Crystal	Space group	Case	Functional	Remark	V/N [Å³ per atom]	experiment
cubic FeSi (iron monosilicide)	Pm-3m, cubic	-1% equibiaxial strain in (111)	PBEsol	-	10.1	-
monoclinic InGaAlN3	Cm, monoclinic	-	r2SCAN	-	12.3	-
orthorhombic ZrNbWPd	Immm, orthorhombic	uniaxially strained by +1% along [010]	r²SCAN+D3(BJ)-ATM	-	17.3	-
tetragonal VPd2Au	P4/mmm, tetragonal	-	SevenNet-0 (machine-learned potential)	-	15.4	-
tetragonal VMo2W3	P4/mmm, tetragonal	-	MACE-MPA-0 (machine-learned potential)	-	15.5	-
InGaAl2SbAs3	Cm	-	PET-OMat-S (machine-learned potential)	-	26.6	-
MgBe2ZnS4	P-42m	-	mBEEF	-	17.6	-
rhombohedral MnCo2Al4	R-3m, rhombohedral	-	r²SCAN+rVV10	not the ground state	13.2	-
hexagonal TiRu7	P-6m2, hexagonal	-	PBEsol	-	13.6	-
trigonal Cd2OS	P3m1, trigonal	-	optPBE-vdW	-	21.5	-
NiSnF6	R-3	-1% uniaxial strain along [0001]	r2SCAN	-	12.9	unstrained NiSnF6 (R-3): volume 13.18 Å³/atom (diffraction)
GaTe	R3m	-	rev-vdW-DF2	-	30.6	GaTe (C2/m): volume 29.94 Å³/atom (diffraction)
rhombohedral Cs3PS3	R3m, rhombohedral	-	r2SCAN	-	34.4	-
hexagonal Sc3GaC	P63/mmc, hexagonal	-	HSE06	-	18.3	-
TiTa2Nb3N6	P3m1	-	r2SCAN	-	10.6	-
hexagonal BaLaZn4	P6/mmm, hexagonal	-	MACE-MPA-0 (machine-learned potential)	-	26.3	-
hexagonal TiAg2	P6/mmm, hexagonal	-	BEEF-vdW	-	17.8	-
HfMo3C4	Cmmm	-	PET-OMat-S (machine-learned potential)	-	10.9	-
orthorhombic V2Ag	Fmmm, orthorhombic	-	optB88-vdW	-	15.0	-
Sr4SbTe2Cl	I4/mmm	-	TM	-	35.4	-
orthorhombic Mg3Te2Se	Immm, orthorhombic	-	SevenNet-0 (machine-learned potential)	-	24.7	-
cubic CaYAgGa	F-43m, cubic	-	vdW-DF-C09	-	22.9	-
orthorhombic AuCu2Sn	Amm2, orthorhombic	-	SOGGA	-	15.4	-
rhombohedral InGaZnO4 (IGZO)	R3m, rhombohedral	uniaxially strained by +2% along [0001]	r²SCAN+D4	-	11.6	-
orthorhombic Cs3H2F	Immm, orthorhombic	+1.5% equibiaxial strain in (001)	r²SCAN+D3(BJ)	-	30.1	-
tetragonal MgTaRh2	P4/mmm, tetragonal	-	PBEsol	-	15.4	-
CV2	P-3m1	+2.4% uniaxial strain along [11-20]	r2SCAN	-	10.8	unstrained CV2 (Pbcn): volume 10.99 Å³/atom (diffraction)
D022 VAl3	I4/mmm	-	r²SCAN-L	-	14.3	-
scheelite LuNbO4	I41/a	-	HSE06	-	11.9	-
orthorhombic Ge3Si7	Imm2, orthorhombic	uniaxially strained by -0.5% along [010]	r²SCAN+rVV10	-	20.7	-
tetragonal Fr2KBiH2F4	I4/mmm, tetragonal	-	PET-MAD-S 1.6 (machine-learned potential)	-	22.8	-
rhombohedral HfTiN2	R-3m, rhombohedral	-	SCAN+rVV10	-	10.5	-